DFT results

[MACE-MPA-0 (machine-learned potential)] orthorhombic SrMgO2 in Cmcm: lowest optical phonon at the zone centre (negative if imaginary) = 24.98 cm⁻¹
[DFT-r2SCAN] monoclinic BeCd2SSe2 in Cm: volume = 23.3 Å³/atom
[DFT-r2SCAN] orthorhombic nickel trialuminide (NiAl3) in Pmmm, (010) biaxial strain, ε = -2.4%: density of states within about 0.2 eV of the Fermi level = 0.399 states/eV per atom, mean Fermi velocity = 7.380 10⁵ m/s, energy relative to the unstrained cell = 11.41 meV/atom, mean in-plane stress, positive in tension = -5.811 GPa
[DFT-PBEsol] rhombohedral ordered Sc0.4In0.4Al0.2N in R3m: hole mass (harmonic mean over directions) = 0.562 m_e
[DFT-PBEsol] monoclinic Ba2SnO2S2 in P21/m: mean electron mass = 0.49 m_e
[DFT (LDA)] hexagonal TaWMo2Se8 in P-6m2 (remark: doubtful: it includes the strain energy of another functional's geometry): energy of formation = -0.71 eV/atom
[r²SCAN+D3(BJ)] monoclinic C6H3F3 in C2/c: shortest distance from H to its first shell of neighbours = 1.079 Å, longest distance from H to its first shell of neighbours = 1.081 Å
[optB88-vdW] monoclinic C3H9ClGe in P21/m: calculated band gap = 5.35 eV
[HISS] monoclinic CoCu2Al4 in C2/m, +3% biaxial (001) strain at constant perpendicular cell length: density of states within about 0.2 eV of the Fermi level = 0.305 states/eV per atom, energy relative to the unstrained cell = 18.55 meV/atom, mean in-plane stress, positive in tension = 6.827 GPa
[DFT-PBEsol] triclinic ordered MgSe0.25S0.25Te0.5 in P1: calculated band gap = 1.81 eV
[WC] hexagonal indium(I) selenide (In2Se) in P63/mmc: density of states within about 0.2 eV of the Fermi level = 0.325 states/eV per atom
[DFT-PBEsol] tetragonal ZrNbW4Cr2N4 in I4mm, under uniaxial strain of +2.4% in the [001] direction: density of states within about 0.4 eV of the Fermi level = 0.366 states/eV per atom, uniaxial stress, positive in tension = 10.28 GPa
[BLYP] tetragonal Ba2SrAlO in P4/mmm: density of states within about 0.2 eV of the Fermi level = 0.759 states/eV per atom
[DFT-r2SCAN] monoclinic Sc6Zn6SnGe2 in C2/m: calculated band gap = 0.00 eV
[DFT-r2SCAN] YTi2N3 in I4/mmm: density = 5.548 g/cm³, mean distance to the nearest neighbour = 2.090 Å, lattice constant a = 3.193 Å, lattice constant c = 13.31 Å, mean distance from the Ti site to its 6 nearest neighbours = 2.223 Å
[PET-OMat-S (machine-learned potential)] trigonal ordered Ga0.5Al1.5BN3 in P3m1: elastic constant C44 = 106.8 GPa, Poisson's ratio (Hill average) = 0.297, Vickers hardness (empirical estimate) = 15.33 GPa, longitudinal speed of sound in a polycrystal = 9.605 km/s, transverse speed of sound in a polycrystal = 5.159 km/s, elastic Debye temperature = 815.6 K
[HISS] Ca2YO3 in P-3m1: calculated band gap = 0.00 eV
[r²SCAN+rVV10+SOC] HfZr3Pb2As2 in P-6m2 (remark: doubtful: it includes the strain energy of another functional's geometry): energy of formation = -0.79 eV/atom
[DFT (LDA)] tetragonal UCuP2 in P4/nmm: calculated band gap = 0.00 eV
[DFT-HSE06] monoclinic Ni8Sn3 in C2/m: volume = 12.8 Å³/atom
[DFT (LDA)] Ca2Au10AlGa in P-4m2 (remark: doubtful: it includes the strain energy of another functional's geometry): energy of formation = -0.47 eV/atom
[DFT-r2SCAN] monoclinic Fe7Pb7F34 in C2/m (remark: not the ground state): volume = 14.2 Å³/atom; vs measured: volume = 14.24 Å³/atom (diffraction)
[DFT-HSE06] tetragonal SrInAlS4 in P4/nbm, at the lattice parameters of SrGaAlS4: calculated band gap = 3.74 eV
[PET-OMAD-S (machine-learned potential)] monoclinic TiAl6 in C2/m: bulk modulus = 87 GPa
[PET-OMat-S (machine-learned potential)] orthorhombic Ti5Ta in Amm2: volume = 17.5 Å³/atom
[DFT-HSE06] tetragonal NbMoGa6 in P4/mmm: energy of formation = -0.26 eV/atom
[DD-RSH-CAM] orthorhombic Be2AsN3 in Cmc21: calculated band gap = 5.90 eV
[DFT-HSE06] rhombohedral K2SrBe2F8 in R-3m: volume = 13.5 Å³/atom
[LAK] rhombohedral ordered In0.2Ga0.8P0.8Sb0.2 in R3m: calculated smallest direct gap = 0.445 eV
[PET-MAD-S 1.6 (machine-learned potential)] cubic CdYCu4 in F-43m: shear modulus (Hill average) = 44.84 GPa, Young's modulus (Hill average) = 116.7 GPa, elastic constant C11 = 142.6 GPa, elastic constant C12 = 75.86 GPa, elastic constant C44 = 54.62 GPa, Poisson's ratio (Hill average) = 0.302
[r²SCAN+D3(BJ)-ATM] tetragonal PdAu6In in I4/mmm: volume = 17.4 Å³/atom
[DFT-r2SCAN] rhombohedral ordered ZnS0.75Te0.25 in R3m, at a pressure of 6 GPa: volume = 20.1 Å³/atom